First-principles data

formula	symmetry	case	method	remark	result	experiment
Nb3N5	Cmcm	-	HSE06	-	formation energy -1.0 eV per atom	-
orthorhombic Cu2SiS3	Cmc21, orthorhombic	-	HSE06	-	calculated smallest direct gap 2.616 eV	Cu2SiS3 (Cc): band gap 2.56 eV (powder)
hexagonal CsBaCO3F	P-6m2, hexagonal	-	mBJ	doubtful	hole mass (harmonic mean over directions) 6.748 m_e	-
rhombohedral Li3MoO3F3	R3, rhombohedral	+2% biaxial strain in the (0001) plane	PBEsol	-	static dielectric constant 12	-
orthorhombic In3GaAs2P2	Pmm2, orthorhombic	-	rVV10	-	volume 27 Å³ per atom	-
monoclinic Ca2ZnO3	P21/m, monoclinic	-	rigid-ion Morse (force field)	-	bulk modulus 127 GPa	-
tetragonal CdZnGeSe4	I-4, tetragonal	-	r2SCAN	-	mean electron effective mass 0.16 electron masses	-
TaNbCo6Al4	I4/mmm	-1.5% biaxial strain in the (001) plane	PBEsol	-	density of states within about 0.4 eV of the Fermi level 0.547 states/eV per atom; energy relative to the unstrained cell 6.281 meV/atom; mean in-plane stress, positive in tension -5.672 GPa	-